Calculated properties

Formula & Space group & System & experiment & Method & Remark & Result \\
\hline
BaZnCd6 & P4/mmm & +1% biaxial strain in the (110) plane & - & DFT-r2SCAN & - & volume 25.8 Å³ per atom \\
ZrTeSe & P-3m1 & - & - & rev-vdW-DF2 & - & volume 27.6 Å³ per atom \\
NiCuCo4Ru6 & P3m1 & - & - & DFT-PBEsol & - & calculated band gap 0.00 eV \\
Hf2Ta3Bi4 & Cm & - & - & r2SCAN-L & - & density of states within about 0.2 eV of the Fermi level 0.616 states/eV per atom \\
Ni2Se3 & Cmcm & - & - & DFT-r2SCAN & doubtful & hole mass (harmonic mean over directions) 2.627 m_e \\
AlAg2NaF6 & Fm-3m & - & - & DFT-r2SCAN & - & mean electron mass 0.49 electron masses \\
CuCo3VTa & R3m & - & - & DFT-r2SCAN & doubtful: the cells may be in different spin or electronic states, so their differences needn't come from the stated change & density of states within about 0.2 eV of the Fermi level 1.105 states/eV per atom \\
Mo3Co4Sn2 & P-3m1 & +1.12% shear strain between [1-100] and [0001] & - & DFT-r2SCAN & - & net moment 0.81 μB per atom \\
InRhIrTi & I-4m2 & - & - & RPA@r2SCAN & - & energy of formation -0.69 eV per atom \\
CaRb2H4 & I4/mmm & - & - & DFT-PBEsol & - & energy of formation -0.35 eV per atom \\
Al4CoFe3 & P4/mmm & - & - & DFT-PBEsol & - & density of states within about 0.2 eV of the Fermi level 0.891 states/eV per atom; spin polarisation near the Fermi level -65.99 %; largest spin moment on one atom 0.718 μB; magnetocrystalline anisotropy (positive for an easy axis) -0.009 meV/atom; magnetocrystalline anisotropy per volume (positive for an easy axis) -0.129 MJ/m³; orbital moment of the most magnetic element 0.038 μB \\
NiPdPtFe & Pmm2 & (100)-plane biaxial strain: -2.4% & - & EAM (force field) & - & volume 12.6 Å³ per atom \\
PdTl2S2 & Cmc21 & fixed K2PdS2 cell & - & DFT-r2SCAN & doubtful: the gap is so narrow that the bands may be inverted & hole mass (harmonic mean over directions) 0.755 m_e \\
CoCrMn14 & P4/mmm & at a pressure of 8 GPa & - & DFT-r2SCAN & - & change in volume -2.467 % \\
NiPt2Pd3Fe2 & Pmm2 & - & - & EAM (force field) & without LO-TO splitting & top optical phonon 259 cm⁻¹ \\
RhRb3H6 & Fm-3m & - & - & DFT-r2SCAN & - & shear modulus (Hill average) 15.54 GPa; Young's modulus (Hill average) 38.73 GPa; elastic constant C11 52.60 GPa; elastic constant C12 11.85 GPa; elastic constant C44 12.95 GPa \\
POCl3 & Pmn21 & - & - & MACE-MPA-0+D3(BJ) (machine-learned potential) & doubtful: it relaxed to a cell whose proportions differ from the given one's by over 8% & volume 28.3 Å³ per atom \\
Bi2Ti3ZrP2 & P3m1 & - & - & DFT-PBEsol & - & reflectance at 589 nm 47.10 %; refractive index at 589 nm 3.408; extinction coefficient at 589 nm 2.518; refractive index at 193 nm 1.468; extinction coefficient at 193 nm 2.224; lowest optical phonon at the zone centre (negative if imaginary) 71.05 cm⁻¹ \\
In4AsPSb2 & I-4 & - & - & HSE12s & - & calculated smallest direct gap 0.536 eV \\
GaAgSO & P1 & P1-type order, 60% pairs of dissimilar atoms & - & DFT-r2SCAN & doubtful: a label or description may not fit the structure that was computed & energy of formation -0.97 eV per atom \\
Cd3MgO4 & Pmmm & - & - & BLYP & doubtful: the gap is so narrow that the bands may be crossed or inverted & calculated smallest direct gap 0.149 eV \\
In3AuPt2Y3 & P-62m & - & - & DFT-PBEsol & - & energy of formation -0.95 eV per atom \\
CoPt2Ni8 & C2/m & +0.5% biaxial strain in the (010) plane & - & DFT-r2SCAN & - & calculated band gap 0.00 eV \\
TiRu4Mo3 & I4/mmm & - & - & DFT-HSE06 & - & lowest optical phonon at the zone centre (negative if imaginary) 62.74 cm⁻¹ \\
CaY2Au2AgIn3 & Ima2 & - & - & PET-MAD-S 1.6 (machine-learned potential) & - & bulk modulus 67 GPa \\
C12H14N4O6Hg & P-1 & - & - & evGW0@r2SCAN & - & calculated smallest direct gap 5.158 eV \\
AlGaAs2 & P3m1 & fixed InAlAs2 cell & - & QSGW & - & calculated band gap 1.42 eV \\
SnCu2Te3 & Cc & P1 ordering & - & WC & - & density of states within about 0.4 eV of the Fermi level 0.281 states/eV per atom \\
NiRuCo4 & P-6m2 & - & - & DFT-r2SCAN & - & calculated band gap 0.00 eV \\
C18H10Cl2As2 & P21/c & - & - & HSE06+D3 & - & calculated smallest direct gap 3.486 eV \\
In2Ir2Fe2TiZr & P-4m2 & fixed ZrTiFe2Ir2Al2 cell & - & revTPSS & - & density of states within about 0.2 eV of the Fermi level 0.195 states/eV per atom \\
Li6UO6 & R-3m & +3% biaxial strain in the (0001) plane & unstrained Li6UO6 (R-3m): volume = 11.35 Å³/atom (diffraction) & PET-MAD-S 1.6 (machine-learned potential) & - & volume 12.0 Å³ per atom \\